Computed values

* Sr2BiNbO6 (R-3), on the lattice of Ba2BiNbO6: DFT-r2SCAN (remark: without LO-TO splitting) top optical phonon 696 cm⁻¹
* BaMgAg2V2O8 (P-3): HSE12s (remark: without LO-TO splitting) top optical phonon 938 cm⁻¹
* Cs2KInCl6 (R-3): DFT-r2SCAN (remark: without LO-TO splitting) top optical phonon 287 cm⁻¹
* Li2CdZnAs2 (R3m): DFT (LDA) (remark: without LO-TO splitting) top optical phonon 355 cm⁻¹
* Ag7Sn (Fm-3m), +1.5% biaxial strain in the (111) plane, other dimensions held: DFT-PBEsol (remark: without LO-TO splitting) top optical phonon 163 cm⁻¹
* rock-salt GaTe (Fm-3m), -2% uniaxial strain along [111]: DFT-r2SCAN (remark: without LO-TO splitting) top optical phonon 81 cm⁻¹ [expt.: unstrained GaTe (C2/m): highest zone-centre phonon = 284 cm⁻¹ (Raman scattering)]
* Mg4RhPd (P4/mmm): PET-OMAD-S (machine-learned potential) (remark: without LO-TO splitting) top optical phonon 325 cm⁻¹
* MgPtCuTl (F-43m): optPBE-vdW (remark: without LO-TO splitting) top optical phonon 213 cm⁻¹
* NiSn (P63/mmc), +1.5% uniaxial strain along [0001], other dimensions held: DFT-HSE06 (remark: without LO-TO splitting) top optical phonon 248 cm⁻¹
* Ag3Cd2BiO6 (C2/m), -3% biaxial strain in the (010) plane, other dimensions held: DFT-r2SCAN (remark: without LO-TO splitting) top optical phonon 649 cm⁻¹
* CaIrMnSi2 (I-4m2): DFT-PBEsol (remark: without LO-TO splitting) top optical phonon 387 cm⁻¹
* AgCu8 (I4/mmm), +2.4% biaxial strain in the (001) plane, other dimensions held: EAM (force field) (remark: without LO-TO splitting) top optical phonon 233 cm⁻¹
* CrFeCoSn (F-43m): PET-OMat-S (machine-learned potential) (remark: without LO-TO splitting) top optical phonon 238 cm⁻¹
* L12 ZrPt3 (Pm-3m), -1.5% biaxial strain in the (001) plane: DFT-r2SCAN (remark: without LO-TO splitting) top optical phonon 182 cm⁻¹
* WV2C2 (R-3m), on the lattice of TiV2C2: DFT-PBEsol (remark: without LO-TO splitting) top optical phonon 677 cm⁻¹
* HgPbCl6 (R-3): PET-MAD-S 1.6+D3(BJ) (machine-learned potential) (remark: without LO-TO splitting) top optical phonon 280 cm⁻¹
* Ga4SiO4 (I-4): DFT-PBEsol (remark: without LO-TO splitting) top optical phonon 545 cm⁻¹
* Au4SiP (R-3m): PET-OMat-S (machine-learned potential) (remark: without LO-TO splitting) top optical phonon 252 cm⁻¹
* SrSnSe2 (R-3m): PET-OMAD-S (machine-learned potential) (remark: without LO-TO splitting) top optical phonon 149 cm⁻¹
* LiNbO3-type lithium metatantalate: DFT-PBEsol (remark: without LO-TO splitting) top optical phonon 903 cm⁻¹
* wurtzite beryllium monoxide: PBEsol+D3(BJ) (remark: without LO-TO splitting) top optical phonon 884 cm⁻¹ [expt.: highest zone-centre phonon = 1097 cm⁻¹ (bromellite, Raman)]
* Pt2Au (I4/mmm): DFT-r2SCAN (remark: without LO-TO splitting) top optical phonon 158 cm⁻¹
* Ti2Sn2Te3SSe4 (P1), +1.2% shear strain between [010] and [001]: SevenNet-l3i5 (machine-learned potential) (remark: without LO-TO splitting) top optical phonon 394 cm⁻¹
* Zr2AuGa (Pmmm): DFT-PBEsol (remark: without LO-TO splitting) top optical phonon 226 cm⁻¹
* BaNi2P2 (I4/mmm), at 1.5 GPa: optPBE-vdW (remark: without LO-TO splitting) top optical phonon 320 cm⁻¹
* Fr6Se2IBr (P-6m2): DFT-r2SCAN (remark: without LO-TO splitting) top optical phonon 140 cm⁻¹
* Au2AsPSe8 (C2): r2SCAN+D3(BJ) (remark: without LO-TO splitting) top optical phonon 436 cm⁻¹
* Ba2MgCl6 (P-62m): r2SCAN+D3(BJ) (remark: without LO-TO splitting) top optical phonon 260 cm⁻¹
* BaMgAu (P-6m2): DFT-PBEsol (remark: without LO-TO splitting) top optical phonon 227 cm⁻¹
* GaAl3As3Bi (Pmm2): DFT-PBEsol (remark: without LO-TO splitting) top optical phonon 360 cm⁻¹
* Mg2Sc2S2Se3 (P-3m1): HSE06+D3 (remark: without LO-TO splitting) top optical phonon 481 cm⁻¹
* Fe3GaAl2 (P4/mmm), -1.2% biaxial strain in the (001) plane: DFT-r2SCAN (remark: doubtful: it relaxed to a cell whose proportions differ from the given one's by over 8%; without LO-TO splitting) top optical phonon 340 cm⁻¹